Computed values

We ran hybrid DFT (HSE06) on Pb<sub>4</sub>Si<sub>3</sub>C (space group P3m1, No. 156) and found that its E<sub>f</sub> is 0.8 eV per atom.
When ZnAu<sub>2</sub>Sn (space group Pm, No. 6) is calculated with WC, the computed band gap is 0.0 eV.
When cubic calcium metasilicate perovskite (+1.5% biaxial strain parallel to (110)) is calculated with optPBE-vdW, the strain energy E<sub>s</sub> is 6.133 meV per atom and the average in-plane stress (σ<sub>xx</sub> + σ<sub>yy</sub>)/2 (tensile > 0) is 7.199 GPa.
When wurtzite gallium nitride is calculated with r²SCAN+D3(BJ) (remark: doubtful: it includes the strain energy of another functional's geometry), the E<sub>f</sub> is -0.7 eV per atom. In experiments on it, the formation enthalpy is -160 kJ/mol, or -0.85 eV/atom.
We ran DFT-PBEsol on TiCu<sub>2</sub>Si (space group P4/mmm, No. 123) and found that its direction-averaged resistivity scaling figure of merit (ρ<sub>0λ</sub>) is 10.14 10⁻¹⁶ Ω m², its (ρλ)_ab is 10.67 10⁻¹⁶ Ω m², its out-of-plane (c-axis) ρλ product is 9.216 10⁻¹⁶ Ω m², its isotropic Poisson ratio (VRH) is 0.298, its longitudinal wave speed c<sub>L</sub> in a polycrystal is 6.248 km/s and its polycrystalline transverse sound velocity is 3.351 km/s.
We ran PET-MAD-S 1.6 (machine-learned potential) on AgTl<sub>2</sub>GaF<sub>6</sub> (space group P-3m1, No. 164) and found that its E<sub>f</sub> is -2.2 eV per atom.
We ran SG4 on ScNiC<sub>2</sub> (space group Amm2, No. 38) (at the lattice parameters of LaNiC<sub>2</sub>) and found that its computed band gap is 0.0 eV.
When LaTlS2 (space group R3m) is calculated with SCAN0, the computed lowest direct bandgap is 4.251 eV.
We ran TM on rutile tin dioxide (+2% biaxial strain parallel to (100)) and found that its computed band gap is 0.9 eV. When unstrained SnO2 (rutile, P42/mnm) is measured, the band gap is 3.8 eV (powder, UV-vis-NIR diffuse reflectance).
We ran DFT-PBEsol on InAlN2 (space group P3m1) (+0.5% uniaxial strain along [0001]) and found that its volume per atom is 13 Å3/atom.
We ran PET-OMat-S (machine-learned potential) on BaGa<sub>3</sub>Al<sub>4</sub> (space group P4/mmm, No. 123) (remark: without LO-TO splitting) and found that its highest-frequency Γ mode without LO–TO splitting is 305 1/cm.
We ran PET-OMAD-S (machine-learned potential) on monoclinic InGaAl2SbAs3 (space group Cm, monoclinic) and found that its longitudinal wave speed c<sub>L</sub> in a polycrystal is 4.536 km/s, its polycrystalline transverse sound velocity is 2.524 km/s and its Debye temperature Θ<sub>D</sub> from the average sound velocity is 284.2 K.
We ran rMS-RPBEl on Ni<sub>6</sub>Ga<sub>4</sub>AlTl (space group I4/mmm, No. 139) (remark: doubtful: it includes the strain energy of another functional's geometry) and found that its E<sub>f</sub> is -0.3 eV per atom.
When Hf<sub>3</sub>STe<sub>2</sub>Se<sub>3</sub> (space group P1, No. 1) is calculated with r²SCAN+D3(BJ)+SOC (remark: doubtful: it includes the strain energy of another functional's geometry), the ΔE<sub>mix</sub> vs. R3 Hf<sub>3</sub>SSe<sub>5</sub> and R3 Hf<sub>3</sub>STe<sub>5</sub> is 7.205 meV per atom.
When MgSc2C (space group R-3m) is calculated with DFT-PBEsol, the Debye temperature Θ<sub>D</sub> from the average sound velocity is 468.6 K.
We ran DFT-PBEsol on La2HfZrN2O4 (space group C2) and found that its computed band gap is 2.3 eV.
We ran AK13 on Cs<sub>2</sub>KRbAu<sub>2</sub>P<sub>2</sub> (space group Pm, No. 6) and found that its conduction-band effective mass is 0.47 mₑ.
When TiFeCoAl (space group F-43m) is calculated with DFT (r2SCAN), the compression modulus is 207 GPa.
When TiTeSe (space group Cm) is calculated with rVV10, the volume per atom is 25 Å3/atom.
We ran DFT-PBEsol on Mn<sub>2</sub>FeAl<sub>3</sub> (space group P4/mmm, No. 123) ([001]–[110] shear strain: +6.75%) and found that its electronic density of states near the Fermi level (within about 0.2 eV) is 0.724 states/eV per atom, its electron spin polarization in an energy window around E<sub>F</sub> is -45.60 %, its largest atomic spin magnetic moment is 2.029 μB, its strain energy E<sub>s</sub> is 24.58 meV per atom and its shear stress is 9.594 GPa.
We ran DFT-PBEsol on In<sub>4</sub>AsPBi<sub>2</sub> (space group I-4, No. 82) and found that its polycrystalline transverse sound velocity is 1.802 km/s and its Debye temperature Θ<sub>D</sub> from the average sound velocity is 189.3 K.
When TaNO (space group C2/m) (-1.2% biaxial strain in the (100) plane) is calculated with optB86b-vdW, the computed band gap is 2.3 eV. As measured, unstrained TaNO (C2/m) has a band gap of 2.03 eV (powder, optical).
We ran DFT-PBEsol on Pt<sub>3</sub>Rh (space group Pm-3m, No. 221) (remark: without LO-TO splitting) and found that its highest-frequency Γ mode without LO–TO splitting is 211 1/cm.
We ran rSCAN on niobium disulfide (NbS<sub>2</sub>) (space group C2/m, No. 12) and found that its computed band gap is 0.0 eV. Experimentally, NbS2 (phase not stated) has a band gap of 0 eV (a metal, no gap).